Co4N (Pm-3m) by r²SCAN -> lattice constant a 3.705 Å, density 8.152 g/cm³, mean distance to the nearest neighbour 2.006 Å, mean distance from Co to its 2 nearest neighbours 2.044 Å [experiment: a = 3.738 Å]
B2 CoGa (Pm-3m) by r²SCAN -> lattice constant a 2.844 Å, density 9.289 g/cm³, mean distance to the nearest neighbour 2.463 Å, shortest distance from Co to its first shell of neighbours 2.463 Å, longest distance from Co to its first shell of neighbours 2.463 Å [experiment: a = 2.87 Å (CsCl (B2) type)]
Na2GaAlO4 (No. 82) by r²SCAN -> lattice constant a 5.089 Å, lattice constant c 7.715 Å, density 3.436 g/cm³, mean distance to the nearest neighbour 1.917 Å
Cs2PdH4 (No. 136) by r²SCAN -> lattice constant a 6.202 Å, lattice constant c 8.922 Å, density 3.641 g/cm³, mean distance to the nearest neighbour 2.079 Å, mean distance from Cs to its 8 nearest neighbours 3.165 Å